Computed values

We ran SevenNet-l3i5 (machine-learned potential) on ScGaAl₂O₆ in R3, no. 146 and found that its B_0 is 199 GPa.
We ran SevenNet-0 (machine-learned potential) on Fe6PtNi in P4/mmm (remark: doubtful: it relaxed to a cell whose proportions differ from the given one's by over 8%) and found that its B_0 is 264 GPa.
We ran PBEsol on CdZn₃S₃Se in Pm, no. 6 and found that its B_0 is 70 GPa.
When In₂Ga₃AlSb₆ in P3m1, no. 156 is calculated with PET-MAD-S 1.6 (machine-learned potential), the B_0 is 46 GPa.
When NbMoRuCo in Pmmm is calculated with PET-OMat-S (machine-learned potential), the B_0 is 230 GPa.
We ran LDA on Sb2S3 in R-3m and found that its B_0 is 57 GPa. Experiment gives Sb2S3 (Pnma) a bulk modulus of 27.2 GPa (300 K, synchrotron powder XRD).
We ran SevenNet-0 (machine-learned potential) on K₄HI₃ in P4/mmm, no. 123 (fixed K₄HBr₃ cell) and found that its B_0 is 25 GPa.
We ran GFN1-xTB (tight binding) on Ge₂C in Fd-3m, no. 227 and found that its B_0 is 74 GPa.
When body-centered cubic Ta is calculated with r2SCAN, the B_0 is 204 GPa. As measured, Ta (Im-3m) has a bulk modulus of 196.3 GPa.
We ran PBEsol on cinnabar HgTe and found that its B_0 is 32 GPa. In the lab, HgTe (F-43m) shows a bulk modulus of 45.5 GPa.
When VBO₃ in R-3c, no. 167 (fixed AlBO₃ cell) is calculated with PBE, the B_0 is 296 GPa.
We ran LDA on B2 YZn and found that its B_0 is 68 GPa. In experiments on it, the bulk modulus is 64.2 GPa (single crystal, from single-crystal elastic constants).
We ran PBEsol on YInN2 in P4/mmm and found that its B_0 is 164 GPa.
When ZnSiN2 in P3m1 is calculated with PBE, the B_0 is 166 GPa.
When rock-salt InN (fixed HfN cell) is calculated with MACE-MPA-0 (machine-learned potential), the B_0 is 305 GPa. In experiments on unstrained InN (Fm-3m), the bulk modulus is 170 GPa.
We ran MACE-MPA-0 (machine-learned potential) on TiNb₂Mo₅ in Cm, no. 8 and found that its B_0 is 253 GPa.